| Crystal | Space group | Case | Theory | Cell volume per atom [A^3/atom] | experiment |
|---|---|---|---|---|---|
| elemental iron | No. 229 | NM calculation | DFT-r2SCAN | 10.2 | Fe (Im-3m): volume 11.78 Å³/atom (298 K, diffraction) |
| LaAl(BO3)2 | No. 15 | - | r²SCAN+rVV10 | 11.6 | - |